First-principles data

Cd3 Te5 Zn2 [R3m] / PBEsol0 / calculated band gap 2.11 eV; vs lab value: Zn0.40Cd0.60Te (alloy, F-43m): band gap 1.84 eV (film, 4.5 K, exciton photoluminescence plus binding energy)
Br2 Cs1 In1 [R3̄m] / DFT-LDA / enthalpy of formation -1.39 eV per atom
germanium-II / vdW-DF3-opt2 / density of states within about 0.4 eV of the Fermi energy 0.433 states/eV per atom
Ag4 S4 Ti1 [I4̄2m], same cell size and shape as Ag₄TiSe₄ / r²SCAN / calculated band gap 1.38 eV
Al6 Co4 Nb1 Ta1 [I4/mmm] / GGA-PBEsol / lowest Γ-point phonon frequency excluding acoustic modes (imaginary reported as negative) 121.1 1/cm
C1 N2 Ta2 V4 [C2] / r²SCAN+SOC / calculated band gap 0.00 eV
Ge1 Ir1 [P2₁3] / r²SCAN-L / density of states within about 0.2 eV of the Fermi energy 0.205 states/eV per atom
Co4 Rh1 V1 [F4̄3m] / MACE-MPA-0 (machine-learned potential) / lowest Γ-point phonon frequency excluding acoustic modes (imaginary reported as negative) 77.61 1/cm
Ba2ZrTiSe6 [Fm-3m] / MACE-MPA-0 (machine-learned potential) / isotropic aggregate V_P 3.967 km/s / S-wave velocity of the polycrystalline material 2.078 km/s / θ_D from the mean sound velocity 228.9 K
Al3 N1 P2 [P6₃mc], under 5 GPa pressure / rMGGAC / calculated band gap 1.07 eV
In2 Mg6 N1 [Fm3̄m] / SCAN+rVV10 / average volume per atom 18.8 Å³ per atom
HfSc3Ta4Ga4 [I4mm], -3% uniaxial strain along [100] / r²SCAN / average volume per atom 18.8 Å³ per atom
Mo2 V1 [I4/mmm] / PET-OMAD-S (machine-learned potential) (remark: without LO-TO splitting) / ω_max(Γ) 287 1/cm
Cd1 Mg1 Se2 [Pmmn] / DFT-LDA / enthalpy of formation -0.86 eV per atom
NiF3 [Pm-3m] / optB88-vdW / total magnetic moment per atom 0.13 μB/atom
C1 Ga1 Sc2 Zr1 [P4/mmm], same cell size and shape as Sc₂TiGaC / BEEF-vdW (remark: without LO-TO splitting) / ω_max(Γ) 753 1/cm
Cu2 Ni1 P4 Pt1 Sr4 [Imm2] / SevenNet-0 (machine-learned potential) / average volume per atom 21.1 Å³ per atom
Cd1 Mg4 S4 Se1 [I4̄m2], -3% (110) biaxial strain / r²SCAN / unit-cell parameter a 4.101 angstrom / lattice parameter c 27.85 angstrom / calculated density 2.962 g/cm³ / avg. NN distance r_NN 2.461 angstrom / shortest S–neighbor distance in the first coordination shell 2.438 angstrom / d_max from S to its first coordination shell 2.526 angstrom
NaCuC2 [P4/mmm] / rev-vdW-DF2 / elastic tensor component C33 431.9 GPa / elastic tensor component C44 2.91 GPa / Poisson's ratio ν_H in the Hill approximation 0.291
Al1 Cu1 Zn2 [Pmm2] / DFT-LDA / density of states within about 0.2 eV of the Fermi energy 0.227 states/eV per atom / average electron speed at the Fermi level 8.793 10⁵ m/s
Ca4 Cs2 K1 Rb1 Sb4 [I4mm], -1% strain applied along the [100] axis / vdW-DF-cx / average volume per atom 40.7 Å³ per atom
AgLa [Pm-3m] / HSE03 / average volume per atom 28.3 Å³ per atom; vs lab value: volume 26.58 Å³/atom (diffraction)
GaAl3N4 [R3m], at 12 GPa / PET-OMAD-S (machine-learned potential) / average volume per atom 10.1 Å³ per atom
Cd1 Mg2 Se2 Te2 Zn1 [Pmm2] / PBEsol+D3(BJ)+SOC / calculated minimum direct energy gap 0.933 eV
MgNiO2 [I41/amd] / GGA-PBEsol (remark: not the ground state) / lowest Γ-point phonon frequency excluding acoustic modes (imaginary reported as negative) 186.8 1/cm
Be2HgSSe2 [Cmc21] / PET-MAD-S 1.6 (machine-learned potential) / B_0 70 GPa
ScInS2 [R-3m] / HSE / calculated minimum direct energy gap 2.191 eV / energy difference ΔE with respect to the R3m phase -6.32 meV per atom
Rh1 Sn2 [Fm3̄m], (001) in-plane biaxial strain of +2%, no out-of-plane cell relaxation / HSE / calculated band gap 0.00 eV; vs lab value: unstrained Rh1 Sn2 (C16, I4/mcm): band gap 0 eV (a metal, no gap)
FeS [P4/nmm], -1% uniaxial strain along [100] / rVV10 (remark: without LO-TO splitting) / ω_max(Γ) 394 1/cm
Ba1 Mo2 O8 Sr1 [I4̄m2] / PET-MAD-S 1.6 (machine-learned potential) / average volume per atom 18.0 Å³ per atom
ZrMo3CN3 [P3m1] / OFR2 (remark: doubtful: it includes the strain energy of another functional's geometry) / enthalpy of formation -0.74 eV per atom
Hg1 P1 Sb1 [Cm], +0.8% strain applied along the [010] axis / HSE06+D3(BJ) / calculated band gap 0.00 eV